DFT results

Formula; Symmetry; Functional; Remark; Result; expt.
PdAu(001) surface; I4₁/amd, tetragonal; r2SCAN; -; work function φ 5.30 eV; -
Cu2Mg3ZnO6; C2/m; r2SCAN; -; net spin moment 0.00 Bohr magnetons per atom; -
Ti₂FeNi₃ZnSn; R3m, rhombohedral; r2SCAN; -; compression modulus 163 GPa; -
GeTc₂O₆; P-31m, trigonal; HSE06; -; calculated minimum direct energy gap 2.93 eV; -
zinc-blende GaBi; F-43m; G0W0 from HSE06 with spin-orbit coupling; -; "E_inv (G0W0, negative for inverted bands) -1.85 eV; class margin from G₀W₀ quasiparticle energies 1.85 eV; lasting inversion energy from one-shot GW -1.85 eV"; -
Cu₂ScAlO₄; P2₁/m, monoclinic; r2SCAN; -; formation energy -2.40 eV/atom; -
Sc₂FeRh₄AlB₂; P4/mmm, tetragonal; r2SCAN; -; formation energy -0.59 eV/atom; -
ZnGe₂P₂; P-4, tetragonal; r2SCAN+rVV10; -; formation energy -0.22 eV/atom; -
TiWC₂(10-14) surface; R-3m, rhombohedral; r2SCAN; -; surface energy γ 1.49 J/m^2; -
Li₂Mn₂GaTe₅(11-1) surface; Cc, monoclinic; r2SCAN; perhaps lowered by a distortion; surface energy γ 0.32 J/m^2; -
BaCr2RuO6; Cmcm; r2SCAN+U; -; calculated bandgap 0.58 eV; -
CaRu₂O₅; P2₁/c, monoclinic; r2SCAN; -; cell volume per atom 10.8 Å³/atom; -
TbCr₃Te₃; P-3m1, trigonal; LDA; 4f moments left out; "net magnetic moment per magnetic atom with unconstrained spin directions 0.00 μB; magnetisation μ₀M with spins free to rotate 0.00 T"; -
Hf₅Co₈Rh₂In₅; I4/m, tetragonal; r2SCAN; -; formation energy -0.41 eV/atom; -
Zr3Sb2O10; P-1; HSE06; -; calculated bandgap 4.35 eV; -
Cr₂WO₆; Pbcn, orthorhombic; r2SCAN+U; -; cell volume per atom 10.4 Å³/atom; Cr2WO6 (P42/mnm): volume 10.35 Å³/atom (diffraction)